Simulation summary

pyrite IrO2 (+3% biaxial strain in the (001) plane) was studied in DFT-PBEsol, where its average volume per atom equals 10 Å3/atom. Experimentally, unstrained IrO2 (P42/mnm) has a volume of 10.68 Å³/atom (diffraction). Within rev-vdW-DF2, Sb6S2Se2Te5 (space group C2/m) is found to have an E_f of -0.2 eV per atom. Within r2SCAN+D3(BJ), MgAl2SnO6 (space group P-3m1) (at 6 GPa) is found to have an optical absorption threshold at 10 per micron of 5.592 eV, a reflectance at 589 nm of 9.093 %, a 589 nm refractive index of 1.854, an extinction coefficient k at 589 nm of 0.109, a 193 nm refractive index of 2.002 and an extinction coefficient k at 193 nm of 0.308. Within DFT-PBEsol, SnGe2STe2 (space group P-3m1) (at 1 GPa) is found to have a calculated band gap Eg of 0.0 eV. Al2PSb (space group I-42d) (-1.6% uniaxial strain along [100]) was studied in DFT-PBEsol, where its reciprocal of the direction-averaged inverse hole effective mass equals 0.279 m0, its energy relative to the unstrained structure equals 1.299 meV/atom and its longitudinal stress in uniaxial tension (+) or compression (−) equals -1.024 GPa. Ga2BN3 (space group Imm2) (at 2.5 GPa) was studied in revTPSS, where its effective mass of electrons equals 0.27 m0. Within GW (G₀W₀@r2SCAN), BeHg3S4 (space group P-43m) is found to have a calculated smallest direct gap of 1.438 eV. cinnabar-type CdTe (+4.5% shear strain between [11-20] and [1-100]) was studied in DFT-PBEsol (remark: doubtful: the gap is so narrow that the bands may be crossed or inverted), where its calculated band gap Eg equals 0.1 eV. Experimentally, unstrained CdTe (F-43m) has a band gap of 1.45 eV (298 K). BiFeO3 (space group R3m) was studied in PBEsol+DMFT, where its largest long-lived d-shell local moment in the paramagnetic state equals 4.682 Bohr magnetons and its maximum equal-time d-shell moment equals 4.710 Bohr magnetons. Within PET-MAD-S 1.6 (machine-learned potential), PdTe2 (space group Pa-3) is found to have an average volume per atom of 25 Å3/atom. As measured, PdTe2 (P-3m1) has a volume of 23.90 Å³/atom (113 K, diffraction). BaFe2Sb4O14 (space group C2/c) was studied in DFT-HSE06, where its calculated band gap Eg equals 2.3 eV. Within DFT-PBEsol, ZrPtGe (space group Pnma) (-1% biaxial strain in the (001) plane) is found to have an average volume per atom of 17 Å3/atom. Measurements on unstrained ZrPtGe (Pnma) find a volume of 16.91 Å³/atom (295 K, diffraction). ZnTe (space group F-43m) (+3.6% shear strain between [110] and [001]) was studied in DFT-HSE06, where its calculated band gap Eg equals 2.0 eV. In the lab, unstrained ZnTe (F-43m) shows a band gap of 2.26 eV (bulk). Within DFT-PBEsol, MgCdZnSe2S (space group P1) (P1 order with 50% unlike pairs) is found to have an E_f of -0.8 eV per atom. CsPbCoH6 (space group Cm) was studied in r2SCANh, where its calculated band gap Eg equals 2.8 eV. Within DFT (LDA), Ge7C (space group P-43m) is found to have an average volume per atom of 19 Å3/atom. Within BEEF-vdW, LaYIr2Zn (space group Pmmn) is found to have a calculated band gap Eg of 0.0 eV. TlCaSbBr6 (space group P312) was studied in PET-OMAD-S (machine-learned potential), where its single-crystal elastic constant C44 equals 6.40 GPa, its Poisson's ratio from the Hill-averaged bulk and shear moduli equals 0.351, its polycrystalline longitudinal elastic wave velocity vl equals 2.218 km/s, its speed of sound (shear waves, polycrystal) equals 1.064 km/s and its Debye temperature from elastic constants equals 108.0 K. MnPb2 (space group I4/mcm) was studied in DFT-r2SCAN (remark: not the ground state; doubtful), where its single-crystal elastic constant C44 equals 20.08 GPa, its max. Γ phonon freq. (computed cell) equals 171.3 cm-1, its orbital part of the moment on the most strongly magnetic element equals 0.047 Bohr magnetons, its Poisson's ratio from the Hill-averaged bulk and shear moduli equals 0.310, its polycrystalline longitudinal elastic wave velocity vl equals 2.649 km/s and its speed of sound (shear waves, polycrystal) equals 1.389 km/s. AuSn2Sb3 (space group Cm) (Imm2 order) was studied in DFT-r2SCAN, where its density of states within about 0.4 eV of the Fermi energy equals 0.177 states/eV per atom and its configurational energy (Cc ordering taken as zero) equals 2.447 meV/atom. Within optPBE-vdW, Au2SnBi (space group Amm2) (remark: doubtful: it includes the strain energy of another functional's geometry) is found to have a configurational energy (Pmmn ordering taken as zero) of 13.21 meV/atom. TaNbS4 (space group P1) was studied in rev-vdW-DF2, where its average volume per atom equals 19 Å3/atom. Within PBEsol+DMFT, L12 CoPt3 is found to have a largest long-lived d-shell local moment in the paramagnetic state of 1.760 Bohr magnetons and a maximum equal-time d-shell moment of 1.977 Bohr magnetons. Within PET-OMat-S (machine-learned potential), CoAg7 (space group Fm-3m) (remark: not the ground state) is found to have an E_f of 0.2 eV per atom. C14H12N2S4 (space group P-1) (at 2 GPa) was studied in MACE-MPA-0+D3(BJ) (machine-learned potential) (remark: without LO-TO splitting), where its top zone-centre optical mode equals 3160 cm-1. delta-Al3Ni2 (space group P-3m1) (+4.5% shear strain between [1-100] and [11-20]) was studied in HSE12, where its density of states within about 0.2 eV of the Fermi energy equals 0.187 states/eV per atom. Within BLYP+D3(BJ), AgAu3Al4O8 (space group R-3m) is found to have a Debye temperature from elastic constants of 386.9 K. ThSi2-type YSi2 (space group I41/amd) was studied in DFT (LDA), where its density of states within about 0.2 eV of the Fermi energy equals 0.405 states/eV per atom. Within DFT-r2SCAN, InAlPSb (space group P2221) is found to have an average volume per atom of 27 Å3/atom. Pb4H6Cl10Si4 (space group P-1) (-2.4% uniaxial strain along [100]) was studied in r2SCAN+D3(BJ), where its a-axis length equals 6.636 Å, its cell parameter along the b axis equals 9.596 Å, its lattice parameter c equals 9.833 Å, its crystal density equals 3.578 g/cm^3, its mean nearest-neighbor separation equals 1.935 Å and its minimum distance from Pb to its nearest neighbors equals 1.763 Å. Sr2IrO4 (space group P2/m) was studied in DFT-PBEsol, where its average volume per atom equals 16 Å3/atom. In the lab, Sr2IrO4 (I41/acd) shows a volume of 13.89 Å³/atom (diffraction). Rb4AgI5 (space group Immm) was studied in PET-OMat-S+D3(BJ) (machine-learned potential) (remark: without LO-TO splitting), where its top zone-centre optical mode equals 104 cm-1.